Calculated properties

According to r²SCAN+rVV10, BeMgN in R-3m has a formation energy of -0.93 eV per atom.
According to DFT-r2SCAN, Rb2LiTeBr in P4/nmm has a formation energy of -1.53 eV per atom.
According to DFT-r2SCAN, Sc3BN in Imm2 has a formation energy of -0.92 eV per atom.
At the DFT-r2SCAN level, CuYSrAs2 in R3m shows a formation energy of -1.27 eV per atom.
According to r²SCAN+rVV10, PrGaSb2 in C2221 has a formation energy of -0.79 eV per atom.
According to DFT-r2SCAN, ZnLi4TeO6 in C2 has a formation energy of -1.87 eV per atom.
According to DFT-r2SCAN, GaZn2Sr2Li in P-6m2 has a formation energy of -0.24 eV per atom.
At the r²SCAN+D4 level, SiHBr in P2_1/m shows a formation energy of -0.32 eV per atom.
At the DFT-r2SCAN level, ZrTiCH in P3m1 shows a formation energy of -0.77 eV per atom.
At the DFT-r2SCAN level, InGe3Si6 in I-4m2 (spin-paired calculation) shows a formation energy of 0.05 eV per atom.
According to DFT-r2SCAN, Ti2Mg2C in P-3m1 has a formation energy of -0.45 eV per atom.
At the DFT-r2SCAN level, YPaOs2Ge4 in Immm shows a formation energy of -0.53 eV per atom.
At the DFT-r2SCAN level, KSrCO3F in P-6m2 shows a formation energy of -2.60 eV per atom.
According to DFT-PBEsol, Al5Pt4Si3 in P-42m has a formation energy of -0.78 eV per atom.
Experimentally, IrAl (Pm-3m) has a formation enthalpy of -185.5 kJ/mol (powder, direct synthesis calorimetry). At the DFT-r2SCAN level, B2 IrAl in Pm-3m shows a formation energy of -1.03 eV per atom.
At the DFT-r2SCAN level, BeAu2 in I4/mmm shows a formation energy of -0.12 eV per atom.
At the r²SCAN+rVV10 level, Na2LiGa3I12 in P21/c shows a formation energy of -0.86 eV per atom.
According to DFT-r2SCAN, NbRbO2Br2 in Amm2 has a formation energy of -2.16 eV per atom.
At the r²SCAN+rVV10 level, TaRb3O4 in P-1 shows a formation energy of -2.44 eV per atom.
According to DFT-r2SCAN, TaCaO2N in Cc has a formation energy of -2.61 eV per atom.
According to DFT-r2SCAN, Ni2AcSb2 in P4/nmm has a formation energy of -0.70 eV per atom.
According to DFT-r2SCAN, Ti3AlN in Pm-3m has a formation energy of -1.03 eV per atom.
According to r²SCAN+rVV10, In2Tl2Te3 in R-3m has a formation energy of -0.36 eV per atom.
At the DFT-r2SCAN level, TiHfSi in I4/mmm shows a formation energy of -0.78 eV per atom.
At the DFT-r2SCAN level, RbBrF4 in I4/mcm shows a formation energy of -1.74 eV per atom.
According to DFT-r2SCAN, AcKS2 in R-3m has a formation energy of -2.19 eV per atom.
At the r²SCAN+rVV10 level, PdNaCsP2 in Cmcm shows a formation energy of -0.62 eV per atom.
At the DFT-r2SCAN level, BeKAs in C2/m shows a formation energy of -0.56 eV per atom.
At the r²SCAN+rVV10 level, CuAg4I4Br in I4 shows a formation energy of -0.23 eV per atom.
According to vdW-DF-cx, CdPbI4 in P2/m has a formation energy of -0.57 eV per atom.
At the r²SCAN+rVV10 level, Sn2CrTlS6 in P-31m shows a formation energy of -0.67 eV per atom.
According to DFT-r2SCAN, LT-PtTiGe has a formation energy of -0.98 eV per atom.